Q: What does r2SCAN+rVV10 give for Ag$_8$In$_7$CmTe$_{12}$Se$_4$ [P1, triclinic] (remark: the magnetic order is undecided)?
A: The maximum local moment m$_{max}$ is 6.74 μB, the saturation magnetisation μ_0M_s is 0.08 T and the ferromagnetic stabilization energy relative to the lowest competing magnetic order is 0.0 meV per magnetic atom.

Q: What does r2SCAN give for ReCo8 [I4/mmm]?
A: The maximum local moment m$_{max}$ is 1.92 μB, the saturation magnetisation μ_0M_s is 1.68 T, the magnitude of the spin polarization at the Fermi level is 26 % and the ferromagnetic stabilization energy relative to the lowest competing magnetic order is 28 meV per magnetic atom.

Experimentally, CrFe2O4 (Fd-3m) has a saturation moment per atom of 0.286 μB.
Q: What does r2SCAN+U give for CrFe$_2$O$_4$ [Imma, orthorhombic]?
A: The maximum local moment m$_{max}$ is 3.98 μB, the saturation magnetisation μ_0M_s is 0.31 T and the ferromagnetic stabilization energy relative to the lowest competing magnetic order is -76.6 meV per magnetic atom.

Q: What does r2SCAN give for AgCo2O4 [P2/m] (remark: the magnetic order is undecided)?
A: The maximum local moment m$_{max}$ is 0.46 μB, the saturation magnetisation μ_0M_s is 0.14 T, the magnitude of the spin polarization at the Fermi level is 83 % and the ferromagnetic stabilization energy relative to the lowest competing magnetic order is 0.0 meV per magnetic atom.

Task: estimate the HSE06 result for CrO$_3$Rh [R32, rhombohedral].
Answer: maximum local moment m$_{max}$ 2.45 μB, saturation magnetisation μ_0M_s 0.00 T and ferromagnetic stabilization energy relative to the lowest competing magnetic order -6 meV per magnetic atom

Task: estimate the r2SCAN result for MnO$_6$Sr$_2$Ti [P6$_3$/mmc, hexagonal].
Answer: maximum local moment m$_{max}$ 2.40 μB, saturation magnetisation μ_0M_s 0.00 T and ferromagnetic stabilization energy relative to the lowest competing magnetic order -26.4 meV per magnetic atom

Q: What does r2SCAN+rVV10 give for Al$_{12}$Ga$_3$MoPSb$_{15}$ [R3m, rhombohedral] (remark: the magnetic order is undecided)?
A: The maximum local moment m$_{max}$ is 1.85 μB, the saturation magnetisation μ_0M_s is 0.04 T and the ferromagnetic stabilization energy relative to the lowest competing magnetic order is -4 meV per magnetic atom.

Q: What does r2SCAN+U give for FeGe$_2$O$_7$Pr [P2$_1$/c, monoclinic] (remark: 4f moments left out)?
A: The maximum local moment m$_{max}$ is 3.91 μB, the saturation magnetisation μ_0M_s is 0.00 T and the ferromagnetic stabilization energy relative to the lowest competing magnetic order is -5 meV per magnetic atom.

Task: estimate the r2SCAN result for Al$_3$MnPt$_4$ [I4/mmm, tetragonal].
Answer: maximum local moment m$_{max}$ 3.97 μB, saturation magnetisation μ_0M_s 0.00 T, magnitude of the spin polarization at the Fermi level 0.00 % and ferromagnetic stabilization energy relative to the lowest competing magnetic order -167 meV per magnetic atom

Task: estimate the r2SCAN result for MnRhGe [Ima2].
Answer: maximum local moment m$_{max}$ 3.93 μB, magnitude of the spin polarization at the Fermi level 36 % and ferromagnetic stabilization energy relative to the lowest competing magnetic order 51 meV per magnetic atom

Task: estimate the r2SCAN+U+rVV10 result for CFeO$_6$SeTl [P31c, trigonal].
Answer: maximum local moment m$_{max}$ 3.99 μB, saturation magnetisation μ_0M_s 0.00 T and ferromagnetic stabilization energy relative to the lowest competing magnetic order -22 meV per magnetic atom

Q: What does r2SCAN+U+rVV10 give for Mo$_2$NiO$_7$ [P2/c, monoclinic]?
A: The maximum local moment m$_{max}$ is 1.68 μB, the saturation magnetisation μ_0M_s is 0.00 T and the ferromagnetic stabilization energy relative to the lowest competing magnetic order is -8 meV per magnetic atom.

Q: What does r2SCAN give for B$_6$Fe$_3$Ni$_{20}$ [Fm-3m, cubic]?
A: The maximum local moment m$_{max}$ is 3.38 μB, the saturation magnetisation μ_0M_s is 0.61 T, the magnitude of the spin polarization at the Fermi level is 16 % and the ferromagnetic stabilization energy relative to the lowest competing magnetic order is 17 meV per magnetic atom.

Q: What does r2SCAN give for VMoN3 [Cmcm]?
A: The maximum local moment m$_{max}$ is 0.84 μB, the saturation magnetisation μ_0M_s is 0.39 T, the magnitude of the spin polarization at the Fermi level is 50 % and the ferromagnetic stabilization energy relative to the lowest competing magnetic order is 14 meV per magnetic atom.

Q: What does r2SCAN give for F$_{36}$KNa$_{11}$Rh$_6$ [P1, triclinic] (remark: the magnetic order is undecided)?
A: The maximum local moment m$_{max}$ is 0.58 μB, the saturation magnetisation μ_0M_s is 0.03 T and the ferromagnetic stabilization energy relative to the lowest competing magnetic order is -1 meV per magnetic atom.

Task: estimate the r2SCAN result for NiPd3 [Pm-3m].
Answer: maximum local moment m$_{max}$ 1.05 μB, saturation magnetisation μ_0M_s 0.42 T, magnitude of the spin polarization at the Fermi level 71 % and ferromagnetic stabilization energy relative to the lowest competing magnetic order 77 meV per magnetic atom

Experiment gives MgO4V2 (tetragonally distorted spinel, I-4m2) an ordered moment of 0.47 μB (for V, neutron diffraction).
Q: What does r2SCAN+U give for MgO$_4$V$_2$ [I4$_1$/a, tetragonal]?
A: The maximum local moment m$_{max}$ is 1.50 μB, the saturation magnetisation μ_0M_s is 0.00 T and the ferromagnetic stabilization energy relative to the lowest competing magnetic order is -24 meV per magnetic atom.

Task: estimate the r2SCAN result for MnTiN2 [Pna21].
Answer: maximum local moment m$_{max}$ 3.72 μB, saturation magnetisation μ_0M_s 0.00 T and ferromagnetic stabilization energy relative to the lowest competing magnetic order -197.1 meV per magnetic atom

Task: estimate the r2SCAN result for Ni2PdIrO8 [Cmm2].
Answer: maximum local moment m$_{max}$ 0.97 μB, saturation magnetisation μ_0M_s 0.25 T, magnitude of the spin polarization at the Fermi level 49 % and ferromagnetic stabilization energy relative to the lowest competing magnetic order 7 meV per magnetic atom

Task: estimate the r2SCAN result for Ba$_7$LaO$_{48}$Ta$_{15}$Tc [P3, trigonal] (remark: the magnetic order is undecided).
Answer: maximum local moment m$_{max}$ 1.74 μB, saturation magnetisation μ_0M_s 0.03 T and ferromagnetic stabilization energy relative to the lowest competing magnetic order 0.0 meV per magnetic atom

Task: estimate the r2SCAN result for Cl$_{10}$Cr$_2$F$_2$KTl$_3$V$_2$ [P1, triclinic] (remark: the magnetic order is undecided).
Answer: maximum local moment m$_{max}$ 3.35 μB, saturation magnetisation μ_0M_s 0.00 T and ferromagnetic stabilization energy relative to the lowest competing magnetic order -83 meV per magnetic atom

Q: What does HSE06 give for Gd7AlV8O32 [Fmm2] (remark: the magnetic order is undecided)?
A: The maximum local moment m$_{max}$ is 6.88 μB, the saturation magnetisation μ_0M_s is 0.13 T and the ferromagnetic stabilization energy relative to the lowest competing magnetic order is -1 meV per magnetic atom.

Task: estimate the r2SCAN+U result for Cu2Al2O5 [Pna21].
Answer: maximum local moment m$_{max}$ 0.68 μB, saturation magnetisation μ_0M_s 0.00 T and ferromagnetic stabilization energy relative to the lowest competing magnetic order -2 meV per magnetic atom

Task: estimate the r2SCAN result for GdNaOs$_3$Si$_3$ [P4/nmm, tetragonal] (remark: the magnetic order is undecided).
Answer: maximum local moment m$_{max}$ 7.05 μB, saturation magnetisation μ_0M_s 0.58 T, magnitude of the spin polarization at the Fermi level 9 % and ferromagnetic stabilization energy relative to the lowest competing magnetic order 0.0 meV per magnetic atom

Task: estimate the r2SCAN+U result for BCa$_6$H$_3$Mn$_8$Na$_2$O$_{45}$Si$_{15}$ [P1, triclinic].
Answer: maximum local moment m$_{max}$ 4.21 μB, saturation magnetisation μ_0M_s 0.00 T and ferromagnetic stabilization energy relative to the lowest competing magnetic order -12 meV per magnetic atom

Q: What does r2SCAN+rVV10 give for Al2VS4 [P-3m1]?
A: The maximum local moment m$_{max}$ is 2.28 μB, the saturation magnetisation μ_0M_s is 0.00 T and the ferromagnetic stabilization energy relative to the lowest competing magnetic order is -112 meV per magnetic atom.

Task: estimate the r2SCAN result for PaSeSi [P4/nmm, tetragonal] (remark: the magnetic order is undecided).
Answer: maximum local moment m$_{max}$ 0.18 μB, saturation magnetisation μ_0M_s 0.00 T, magnitude of the spin polarization at the Fermi level 0.00 % and ferromagnetic stabilization energy relative to the lowest competing magnetic order -2 meV per magnetic atom

Q: What does r2SCAN+rVV10 give for Ba$_5$Bi$_3$ [P6$_3$/mcm, hexagonal]?
A: The maximum local moment m$_{max}$ is 0.06 μB.

Q: What does r2SCAN give for AlCu$_2$NiS$_4$ [P-42m, tetragonal] (remark: the magnetic order is undecided)?
A: The maximum local moment m$_{max}$ is 1.24 μB, the saturation magnetisation μ_0M_s is 0.00 T and the magnitude of the spin polarization at the Fermi level is 0.00 %.

Q: What does r2SCAN+rVV10 give for Co$_3$Ta$_2$Te$_6$Ti [P31m, trigonal]?
A: The maximum local moment m$_{max}$ is 0.84 μB and the saturation magnetisation μ_0M_s is 0.00 T.

Q: What does r2SCAN+U give for Li$_{16}$MoNi$_4$O$_{32}$P$_7$ [P1, triclinic] (remark: the magnetic order is undecided)?
A: The maximum local moment m$_{max}$ is 1.69 μB, the saturation magnetisation μ_0M_s is 0.02 T and the ferromagnetic stabilization energy relative to the lowest competing magnetic order is -14 meV per magnetic atom.

Task: estimate the r2SCAN+rVV10 result for BaLa$_2$O$_2$ [I4/mmm, tetragonal].
Answer: maximum local moment m$_{max}$ 0.25 μB, saturation magnetisation μ_0M_s 0.00 T, magnitude of the spin polarization at the Fermi level 0.00 % and ferromagnetic stabilization energy relative to the lowest competing magnetic order -7 meV per magnetic atom